Calculated properties

compound & space group & case & theory & mean atomic volume [Å3/atom] & experiment \\
\hline
GdO2 & C2/m & - & HISS & 13.4 & - \\
PbU & I41/amd & - & DFT-PBEsol & 25.5 & volume 27.57 Å³/atom (diffraction) \\
Al7Pd3 & Im-3m & - & SevenNet-l3i5 (machine-learned potential) & 17.1 & - \\
Au2CdS4Sn & I-42m & - & vdW-DF3-opt2 & 24.3 & - \\
paraelectric Al2BaO4 & - & biaxial ε_∥ = -2.4%, (0001) plane & DFT-HSE06 & 14.4 & unstrained Al2BaO4 (P6322): volume 14.82 Å³/atom (diffraction) \\
GeInTe3 & R-3 & - & r²SCAN+D3(BJ) & 31.8 & - \\
AsCW3 & Cmcm & - & N12 & 13.3 & - \\
Nb2WMo4 & Fmm2 & at 6 GPa & DFT-PBEsol & 15.6 & - \\
CO2 & P42/mnm & - & vdW-DF2 & 13.7 & CO2 (Pa-3): volume 14.82 Å³/atom (150 K, diffraction) \\
InN & P42/mnm & - & DFT-r2SCAN & 16.4 & InN (P63mc): volume 15.39 Å³/atom (diffraction) \\
Ge2Si3Sn2 & R3m & biaxial ε_∥ = -0.8%, (0001) plane & DFT-PBEsol & 24.3 & - \\
TiRh3 & Pm-3m & - & MACE-MPA-0 (machine-learned potential) & 14.4 & volume 13.96 Å³/atom (diffraction) \\
LiHfIrSn & F-43m & - & DFT-HSE06 & 16.4 & - \\
CSe2 & Pnma & - & PET-OMat-S+D3(BJ) (machine-learned potential) & 28.6 & - \\
C14 Laves phase Co2Ta & - & [11-20] axis strained uniaxially by +1.5% & EAM (force field) & 13.1 & unstrained Co2Ta (Fd-3m): volume 12.59 Å³/atom (diffraction) \\
SrCa3Pt2Pd & R-3m & R-3m order with 25% unlike pairs & PET-OMat-S (machine-learned potential) & 25.7 & - \\